Simulation summary

| formula | symmetry | system | method | remark | result | observed |
|---|---|---|---|---|---|---|
| Ta5W4Pt | P4/mmm | - | PBEsol | - | elastic modulus C33 403.6 GPa; elastic modulus C44 74.07 GPa; isotropic Poisson ratio (VRH) 0.360; polycrystalline longitudinal sound velocity 4.487 km s⁻¹; aggregate shear-wave velocity V_S 2.098 km s⁻¹; Debye temperature (elastic) 276.1 K | - |
| SrAu3Zn2 | P6/mmm | Sn substituting for Zn, 1 in 12 | r2SCAN+SOC | - | DOS within ~0.4 eV of E_F 0.383 states/eV per atom | - |
| YAgSSe | R-3m | phosphorus substitutional on sulfur, 1 in 8 | mBEEF | - | total spin magnetic moment of the cell 0.998 μ_B; largest single-site spin moment (m_max) 0.254 μ_B | - |
| HfCo4Al3 | P4/mmm | niobium substitutional on hafnium, 1 in 4 | r2SCAN+rVV10 | - | DOS within ~0.4 eV of E_F 0.401 states/eV per atom; spin polarization near E_F 48.41 %; total spin magnetic moment of the cell 6.586 μ_B; largest single-site spin moment (m_max) 0.620 μ_B | - |
| GaBPSb | P3m1 | neutral Sb vacancy, 36-atom cell, from the pure elements | TM | doubtful: it includes the strain energy of another functional's geometry | defect formation enthalpy ΔH_f 4.0 eV | - |
| ZrWMo2S8 | P3m1 | neutral sulfur vacancy defect (site 4 of 8), 36-atom cell, from the pure elements | HSE06 | doubtful: it includes the strain energy of another functional's geometry | defect formation enthalpy ΔH_f 3.4 eV | - |
| alpha-SnO | P4/nmm | thallium substitutional on tin, 25% Tl | r2SCAN+rVV10 | - | unit-cell parameter a 3.799 Å; c lattice constant 4.780 Å; mean distance between the dopant and its 4 nearest neighbours 2.504 Å; atomic volume change ΔΩ/Ω_0 0.690 % | - |
| Mn3WO6 | R-3 | - | HSE06 | not the ground state | unit-cell parameter a 8.876 Å; c lattice constant 10.51 Å | a = 8.893, c = 10.478 Å (diffraction) |
| Cd2ZnS3 | Pmn2_1 | (0 1 0)-oriented surface, 12.1 Å film | HSE06 | - | average nearest-neighbor distance ⟨d_NN⟩ 2.416 Å; film thickness measured between the outermost atomic centers 10.45 Å; separation of the closest pair of atoms 2.356 Å | - |
| Hf4In2BN | P-3m1 | lead substitutional on indium, 1 in 8 | PBEsol | - | ΔE_sub 0.1 eV | - |
| LiSnBr3 | R3c | (11-20)-oriented surface, 14.4 Å film | BEEF-vdW | - | calculated E_g (direct) 2.885 eV | - |
| ScSb3Se4Te2 | Pm | isolated sheet, 1 layer | MVS | doubtful | ionization energy 4.9 eV | - |
| SrGeV2O8 | P-3 | neutral Ge-on-V antisite, 36-atom cell, from the pure elements | MS1 | doubtful: it includes the strain energy of another functional's geometry | defect formation enthalpy ΔH_f 5.0 eV | - |
| GaSiO3 | P-31m | (10-11)-oriented surface, 10.1 Å film | MACE-MPA-0+D3(BJ) (machine-learned potential) | - | E_surf 1.2 J m⁻² | - |
| Ti2NbPt3 | Imma | (0 0 1)-oriented surface, 17.7 Å film | r²SCAN | - | E_surf 2.5 J m⁻² | - |
| CrMnAl2 | P4mm | (1 1 0)-oriented surface, 10.2 Å film | vdW-DF | - | calculated band gap E_g 0.0 eV | - |
| Ag2CuAl2 | R-3m | (10-11) surface, 7.4 Å film | HISS | doubtful: it includes the strain energy of another functional's geometry | E_surf 1.0 J m⁻² | - |
| Ca2LaTaO6 | C2/m | (010) surface, 11.7 Å film | r2SCAN+D3(BJ)-ATM | - | electron affinity 2.2 eV | - |
| TiCu2Al | Fm-3m | iron substitutional on titanium, 1 in 8 | r²SCAN | - | DOS within ~0.4 eV of E_F 0.398 states/eV per atom; spin polarization near E_F 0.96 %; total spin magnetic moment of the cell 4.623 μ_B; largest single-site spin moment (m_max) 3.136 μ_B | - |
| CaCd2TeO6 | R3 | - | PBEsol | - | Debye temperature (elastic) 419.3 K | - |
| HfRu2FeC | P2/m | zirconium substitutional on hafnium, 1 in 6 | r2SCAN+SOC | - | DOS within ~0.4 eV of E_F 0.432 states/eV per atom | - |
| CaCuSi2 | Cmcm | - | HSE06 | - | calculated band gap E_g 0.0 eV | - |
| ZrNb2N | P4/nmm | (100) surface, 4.9 Å film | MS0 | - | DOS within ~0.2 eV of E_F 0.707 states/eV per atom | - |
| Ge2Mg2Se2STe | Cm | - | r²SCAN | - | cell volume per atom 23 Å^3/atom | - |
| Pd3InSn | C2/m | (100) surface, 4.9 Å film | r²SCAN | - | workfunction 4.6 eV | - |
| RaSrHfSnO6 | F-43m | - | HSE06 | - | calculated width of the largest electronic gap close to E_F 5.560 eV; calculated E_LUMO − E_HOMO 5.560 eV | - |
| YAlN2 | Pna2_1 | (0 1 0)-oriented surface, 14.0 Å film | PBEsol | - | ionization energy 4.0 eV | - |
| NbW | Amm2 | (0 1 0)-oriented surface, 11.2 Å film | PBEsol | - | E_surf 3.6 J m⁻² | - |
| Ge5Si7 | P2 | neutral Ge vacancy (site 2 of 3), 48-atom cell | GFN1-xTB (tight binding) | - | calculated E_LUMO − E_HOMO 0.000 eV | - |
| Ti8AlS9 | R3m | far pair | HSE06 | - | DOS within ~0.4 eV of E_F 0.202 states/eV per atom | - |
| Ag3Zn4Al4 | P-1 | (100) surface, 4.7 Å film | HSEsol | doubtful: it includes the strain energy of another functional's geometry | E_surf 1.1 J m⁻² | - |
| LuCuSi | P63/mmc | - | rev-vdW-DF2 | - | DOS within ~0.4 eV of E_F 0.386 states/eV per atom | - |